{"formula": "monoclinic La3Pt4Ge2", "sg": "C2/m", "case": "Ge(i)⁰, pure-element reservoirs, 27-atom supercell", "xc": "BEEF-vdW", "remark": "doubtful: it includes the strain energy of another functional's geometry", "energy of formation [eV]": 0.64}
{"formula": "monoclinic Sr2Sb2O2S3", "sg": "C2/m", "case": "O(i)⁰, 27-atom simulation cell", "xc": "DSH", "calculated maximum gap around the Fermi energy [eV]": 2.258, "calculated HOMO-LUMO gap [eV]": 2.258, "measured": "undoped Sr2Sb2O2S3 (P21/c): band gap 2.44 eV (powder, diffuse reflectance)"}
{"formula": "CdHg6Te7", "sg": "P1", "case": "neutral Hg vacancy (site 2 of 6), 28-atom cell, from the pure elements", "xc": "mBEEF", "remark": "doubtful: it includes the strain energy of another functional's geometry", "energy of formation [eV]": 1.71}
{"formula": "trigonal Hf2Se3Te", "sg": "P3m1", "case": "P(Te) (site 1 of 2), sublattice concentration 1/8", "xc": "rVV10", "energy of substitution [eV]": 0.63}